compound; symmetry; system; theory; remark; result; measured
AlMn2Pt; P4/mmm; -; DFT-LDA; not the ground state; "mean density of states in a window of roughly ±0.2 eV centred on E_F 0.945 states/eV per atom; average v_F 3.160 10⁵ m/s; near-E_F spin polarization 1.04 %; largest single-site spin moment (m_max) 2.085 μB"; -
Ir2Ta; Cmmm; -1.5% uniaxial strain parallel to [100]; DFT (PBEsol); -; "mean density of states in a window of roughly ±0.2 eV centred on E_F 0.494 states/eV per atom; total energy per atom referenced to zero strain 3.717 meV/atom; uniaxial stress (tension positive) -5.053 GPa"; -
NbO4Ti; I-4m2; -; DFT (PBEsol); -; "mean density of states in a window of roughly ±0.2 eV centred on E_F 0.633 states/eV per atom; near-E_F spin polarization 51.88 %; largest single-site spin moment (m_max) 0.391 μB"; -
Cu2Pd4SiY; R-3m; (0001) biaxial strain, ε = -1.5%; r2SCAN+D3(BJ)-ATM+SOC; -; "mean density of states in a window of roughly ±0.2 eV centred on E_F 0.433 states/eV per atom; total energy per atom referenced to zero strain 4.854 meV/atom; mean in-plane stress (negative in compression) -3.470 GPa"; -
PbS3Se2Zn4; I4mm; -; DFT (PBEsol); -; mean density of states in a window of roughly ±0.2 eV centred on E_F 0.110 states/eV per atom; -
C11b AlCr2; -; -1% uniaxial strain parallel to [100]; r2SCAN+rVV10; -; "mean density of states in a window of roughly ±0.2 eV centred on E_F 0.778 states/eV per atom; average v_F 3.032 10⁵ m/s; total energy per atom referenced to zero strain 1.211 meV/atom; uniaxial stress (tension positive) -3.252 GPa"; -
Bi-IV; -; -; DFT-LDA; -; mean density of states in a window of roughly ±0.2 eV centred on E_F 0.551 states/eV per atom; -
AlCoMn; I4mm; -; PBEsol+SOC; -; "mean density of states in a window of roughly ±0.2 eV centred on E_F 0.995 states/eV per atom; largest single-site spin moment (m_max) 2.029 μB; largest magnitude of the atomic orbital moment μ_L 0.028 μB"; -
Cu6Ni; C2/m; -0.75% uniaxial strain parallel to [010]; HSE12; -; "mean density of states in a window of roughly ±0.2 eV centred on E_F 0.257 states/eV per atom; total energy per atom referenced to zero strain 0.214 meV/atom; uniaxial stress (tension positive) -0.690 GPa"; -
full-Heusler Co2GeMn; -; (111) biaxial strain, ε = -1%; HISS; -; "mean density of states in a window of roughly ±0.2 eV centred on E_F 0.403 states/eV per atom; near-E_F spin polarization -53.05 %; largest single-site spin moment (m_max) 4.174 μB"; unstrained Co2GeMn (Fm-3m): ordered moment 3.25 μB (for Mn, XMCD)
Co2FeGe; P4/mmm; ε_biax = +1.6% in the (001) plane, all other strains zero; DFT (PBEsol); -; "mean density of states in a window of roughly ±0.2 eV centred on E_F 0.745 states/eV per atom; average v_F 2.668 10⁵ m/s; near-E_F spin polarization -48.51 %; largest single-site spin moment (m_max) 2.759 μB; E_MCA (positive: easy axis, negative: easy plane) -0.057 meV/atom; uniaxial magnetocrystalline anisotropy constant K_u (positive for easy axis) -0.788 MJ/m³"; -
AlPbPt6; P4/mmm; -; HSE06 hybrid DFT; -; mean density of states in a window of roughly ±0.2 eV centred on E_F 0.344 states/eV per atom; -
PdY; Cmcm; lattice parameters set to YCu values; BEEF-vdW; -; "mean density of states in a window of roughly ±0.2 eV centred on E_F 0.687 states/eV per atom; average v_F 4.713 10⁵ m/s"; -
CoNbRu3Ti3; P4mm; -; DFT (PBEsol); -; "mean density of states in a window of roughly ±0.2 eV centred on E_F 0.563 states/eV per atom; near-E_F spin polarization 15.53 %; largest single-site spin moment (m_max) 1.157 μB; E_MCA (positive: easy axis, negative: easy plane) 0.003 meV/atom; uniaxial magnetocrystalline anisotropy constant K_u (positive for easy axis) 0.031 MJ/m³; M_orb for the most magnetic atomic species 0.056 μB"; -
Au2PtSc; P4/mmm; -; r2SCAN-L; -; "mean density of states in a window of roughly ±0.2 eV centred on E_F 0.797 states/eV per atom; average v_F 3.520 10⁵ m/s"; -
ZrPdSi3; P2/m; -; r2SCAN meta-GGA; -; mean density of states in a window of roughly ±0.2 eV centred on E_F 0.229 states/eV per atom; -
InNZr2 MAX phase; -; +1% uniaxial strain parallel to [0001]; rVV10; -; "mean density of states in a window of roughly ±0.2 eV centred on E_F 0.424 states/eV per atom; total energy per atom referenced to zero strain 0.837 meV/atom; uniaxial stress (tension positive) 1.658 GPa"; -
La5Si4; C2/m; -; r2SCAN meta-GGA; -; mean density of states in a window of roughly ±0.2 eV centred on E_F 0.762 states/eV per atom; -
Mo2NbS3Se3; P3m1; -; MN12-SX; -; mean density of states in a window of roughly ±0.2 eV centred on E_F 0.219 states/eV per atom; -
Ag3La2Pd; Pmm2; -; HSE06 hybrid DFT; -; mean density of states in a window of roughly ±0.2 eV centred on E_F 0.645 states/eV per atom; -
CNTi4; Cmmm; lattice parameters set to Hf4CN values; HSE06 hybrid DFT; -; mean density of states in a window of roughly ±0.2 eV centred on E_F 0.458 states/eV per atom; -
FeNiAl2; P4/mmm; -; HSE06 hybrid DFT; -; "mean density of states in a window of roughly ±0.2 eV centred on E_F 0.231 states/eV per atom; average v_F 6.984 10⁵ m/s"; -
C4Cr2NbTa; R-3m; -; HLE17; -; "mean density of states in a window of roughly ±0.2 eV centred on E_F 0.334 states/eV per atom; near-E_F spin polarization 28.94 %; largest single-site spin moment (m_max) 2.745 μB"; -
Au7Ni2; P-31m; -1% uniaxial strain along [1-100]; HSEsol+SOC; -; mean density of states in a window of roughly ±0.2 eV centred on E_F 0.388 states/eV per atom; -